DFT results

crystal  symmetry  system  theory  volume per atom [Å3/atom]  lab value
ordered Hf0.5Ti0.5N  Pmmn, #59  -  GGA-PBEsol  10  -
ε-FeSi-type NiSi  -  +1.5% uniaxial strain parallel to [110]  GGA-PBE  12  unstrained NiSi (Pnma): volume 12.15 Å³/atom (diffraction)
In2Al2PSb3  Pmm2, #25  -  GGA-PBEsol  29  -
Ba2ZnB6O12  R-3, #148  -  GGA-PBE  12  Ba2ZnB6O12 (P-1): volume 12.31 Å³/atom (diffraction)
TaNb2CO2  Cm, #8  -  GGA-PBE  11  -
ordered Mg0.5Hg0.5Te  Imma, #74  -  r²SCAN  28  -
LiVF4 (lithium vanadium fluoride)  I41/a, #88  magnetic ordering: ferromagnetic  GGA-PBEsol  10  -
WTi3O8 (tungsten titanium oxide)  P2/m, #10  at a pressure of 7.5 GPa  PET-MAD-S 1.6 (machine-learned potential)  10  -
LaAgOTe  P3m1  -  LDA  24  -
In7P5As2  R3m  -  GGA-PBEsol  26  -
CuScBr4 (copper scandium bromide)  C2/m, #12  -  PBE+D3(BJ)  26  -
La2MoSbSe2  P-4m2, #115  at a pressure of 3 GPa  GGA-PBE  26  -
MgCd2ZnS4 (magnesium cadmium zinc sulfide)  P3m1, #156  +2% uniaxial strain parallel to [1-100]  PET-OMat-S (machine-learned potential)  24  -
CaMgS2 (calcium magnesium sulfide)  R-3m, #166  -  PW91  20  -
SnSi2 (tin silicide)  P6/mmm, #191  -  MACE-MPA-0 (machine-learned potential)  21  -
epsilon-InSe  -  -  PBE+D3(BJ)  29  -
Fe2Pt3Ni3  Pmm2  -  EAM (force field)  12  -
ordered Cd0.25Mg0.75O  Pm, #6  -  MACE-MPA-0 (machine-learned potential)  13  -
NaMnSiO4  Pnma, #62  -  PBE+U  12  -
Li2H2SeO5  P21, #4  -2.4% uniaxial strain parallel to [001]  GGA-PBEsol  11  unstrained Li2H2SeO5 (P21): volume 11.30 Å³/atom (293 K, diffraction)
B2Al4NAs5  P3m1, #156  -  GGA-PBEsol  18  -
ordered InSe0.5S0.5  P-6m2, #187  -  PET-OMat-S+D3(BJ) (machine-learned potential)  28  -
CsLaMoO5  P4/nmm  at 6 GPa  PET-MAD-S 1.6 (machine-learned potential)  17  -
Na4SnS4 (sodium tin sulfide)  P-421c, #114  -2% uniaxial strain parallel to [110]  LDA  22  -